According to r2SCAN+SOC, BaSn5Te6 (space group C2/m) has a calculated band gap of 0.5 eV.
According to r2SCAN+SOC, a neutral C interstitial in Ba2Al7Ge (space group P-4m2) (40-atom cell, from the pure elements) has a defect formation energy of 0.9 eV.
At the LDA level, a neutral Ga-on-Al antisite (next to 3 N and 1 P) in Ga5Al3N4P4 (space group R3m) (48-atom cell, from the pure elements) (remark: doubtful: it includes the strain energy of another functional's geometry) shows a defect formation energy of 1.1 eV.
At the r2SCAN level, a (100) film of Ag2Sn (~7 Å thick, outermost Sn replaced by In) (remark: doubtful) shows a work function of 4.0 eV.
According to PET-OMAD-S (machine-learned potential), the (100) facet of RbAgHgTe2 (space group C2/m) (thickness t = 6.9 Å) has a surface energy of 0.1 J/m2.
According to HSE06, a neutral Ta-on-Al antisite in TaIrAl (space group P-62m) (27-atom cell) has a density of states within about 0.4 eV of the Fermi level of 0.333 states/eV per atom.
At the HISS level, the (11-20) facet of Ge5SSe3Te (space group R3m) (thickness t = 5.9 Å) shows an ionization energy of 5.5 eV.
According to PBEsol, the (10-10) facet of MgYRh (space group P-62m) (thickness t = 12.5 Å) has a work function of 3.1 eV.
As measured, AlSb (F-43m) has a formation enthalpy of -12.034 kcal/mol, or -0.26092 eV/atom (298 K). According to optPBE-vdW, aluminum antimonide (AlSb) (space group P4_2/mnm) (remark: doubtful: it includes the strain energy of another functional's geometry) has an energy of formation of -0.1 eV/atom.
According to HISS, the (100) facet of LaCu2GaSn (space group P4/nmm) (thickness t = 6.6 Å) has a density of states within about 0.2 eV of the Fermi level of 0.601 states/eV per atom.
As measured, undoped SiC (4H polytype, P63mc) has a band gap of 3.26 eV. According to TASK, As on the C site (site 2 of 2) in 4H-silicon carbide (As doping level: 2.78%) has a calculated widest gap near the Fermi level of 2.665 eV and a calculated gap between filled and empty levels of 0.000 eV.
At the HSE12s level, the (100) surface of SrFeO2Cl (space group C2/m) (9.5 Å film) (remark: not the ground state) shows a calculated band gap of 2.6 eV.
At the r2SCAN level, the (100) facet of cesium copper tribromide (CsCuBr3) (space group I4/mmm) (thickness t = 3.7 Å) shows a work function of 5.8 eV.
According to r2SCAN, the (001) facet of CaRhSn2 (space group Cmcm) (thickness t = 3.7 Å) has a surface energy of 1.1 J/m2.
At the PBEsol level, Ca2PtO4 (space group Pbam) shows an energy of formation of -2.1 eV/atom.
According to r2SCAN, the (100) facet of Zr6PtPd (space group I4/mmm) (thickness t = 4.7 Å) has a surface energy of 1.6 J/m2.